Calculated properties

Task: estimate the r²SCAN result for Mn3NiRh2As3 (Amm2).
Answer: formation energy -0.47 eV per atom

Task: estimate the r²SCAN result for the Sc-Pt-Sn compound ScPt$_2$Sn (Pmmn).
Answer: formation energy -0.95 eV per atom

Task: estimate the r²SCAN result for HfNiZn2 (Cmcm).
Answer: formation energy -0.33 eV per atom

Q: What does r²SCAN+rVV10 give for CrNbS$_4$ (chromium niobium sulfide) (P2/m)?
A: The formation energy is -1.02 eV per atom.

Measurements on Sb4 Sn1 Te7 (P-3m1) find a formation enthalpy of -202.4 kJ/mol (powder, 298 K, EMF of concentration cells).
Task: estimate the r²SCAN+rVV10 result for Sb4 Sn1 Te7 (P2$_1$/m).
Answer: formation energy -0.12 eV per atom

Q: What does r²SCAN give for plutonium (Pu) (P2$_1$/m)?
A: The formation energy is -0.04 eV per atom.

Q: What does r²SCAN give for Cs2LiGa3F12 (R-3m)?
A: The formation energy is -3.04 eV per atom.

Q: What does r²SCAN give for V2WRu (P4/mmm)?
A: The formation energy is -0.26 eV per atom.

Q: What does r²SCAN give for the Zr-Ru-Ga compound Zr$_2$RuGa$_8$ (P4/mmm)?
A: The formation energy is -0.48 eV per atom.

Task: estimate the r²SCAN+rVV10 result for C6H6FN (Pca21).
Answer: formation energy -0.21 eV per atom

Q: What does r²SCAN+rVV10 give for C$_{10}$H$_{13}$N$_5$OS (C2)?
A: The formation energy is -0.07 eV per atom.

Q: What does r²SCAN give for the Ba-Zn-In compound Ba$_3$Zn$_2$In$_4$ (C2/m)?
A: The formation energy is -0.49 eV per atom.

Q: What does r²SCAN+rVV10 give for C$_{13}$H$_{21}$BrMgO (P$\bar{1}$)?
A: The formation energy is -0.22 eV per atom.

Task: estimate the r²SCAN result for Tm3Mg2Al2 (Cmmm).
Answer: formation energy -0.28 eV per atom

Task: estimate the r²SCAN result for Tb2ReC2 (Pnma).
Answer: formation energy -0.56 eV per atom

Q: What does r²SCAN+U+rVV10 give for Fe2 I8 Sb1 (Cm)?
A: The formation energy is -0.29 eV per atom.

Task: estimate the r²SCAN result for the La-Pt compound La$_7$Pt$_5$ (C2/m).
Answer: formation energy -1.08 eV per atom

Task: estimate the r²SCAN result for NaSrZn$_2$F$_8$ (sodium strontium zinc fluoride) (I$\bar{4}$).
Answer: formation energy -2.79 eV per atom

Task: estimate the r²SCAN+U+rVV10 result for Cl3 Cu1 Fe1 I1 (P1).
Answer: formation energy -0.72 eV per atom

Task: estimate the r²SCAN result for Rb$_2$SrNp$_2$O$_7$ (rubidium strontium neptunium oxide) (I4/mmm).
Answer: formation energy -2.96 eV per atom

Task: estimate the r²SCAN result for Li$_3$Mg$_2$PuO$_6$ (lithium magnesium plutonium oxide) (C2/m).
Answer: formation energy -2.66 eV per atom

Task: estimate the r²SCAN+rVV10 result for Cs$_2$Np$_2$Se$_5$ (cesium neptunium selenide) (Cmce).
Answer: formation energy -1.59 eV per atom

Task: estimate the r²SCAN result for the Ti-Ag-Al compound TiAgAl$_2$ (P4/mmm).
Answer: formation energy -0.26 eV per atom

Q: What does r²SCAN+rVV10 give for RaYAuSe3 (Cmcm)?
A: The formation energy is -1.72 eV per atom.

Task: estimate the r²SCAN+rVV10 result for NaTlCdTe$_2$ (sodium thallium cadmium telluride) (C2/m).
Answer: formation energy -0.63 eV per atom

Task: estimate the r²SCAN result for La21Fe8Sn7C12 (Fm-3m).
Answer: formation energy -0.50 eV per atom

Task: estimate the r²SCAN result for the Zr-Rh-Ir-Sn compound ZrRhIrSn (F$\bar{4}$3m).
Answer: formation energy -0.70 eV per atom

Task: estimate the r²SCAN result for Ca$_2$NiPdN (calcium nickel palladium nitride) (P4/mmm).
Answer: formation energy -0.68 eV per atom

Q: What does r²SCAN give for the Rh-Zn compound RhZn$_5$ (Cmmm)?
A: The formation energy is -0.25 eV per atom.

Q: What does r²SCAN+rVV10 give for rhombohedral Pa1 Pb2 S6 Sc1 (R3)?
A: The formation energy is -1.41 eV per atom.

Task: estimate the r²SCAN result for ErNiP (erbium nickel phosphide) (P6$_3$/mmc).
Answer: formation energy -1.35 eV per atom

Task: estimate the r²SCAN result for VMnNiPt (Pmmm).
Answer: formation energy -0.50 eV per atom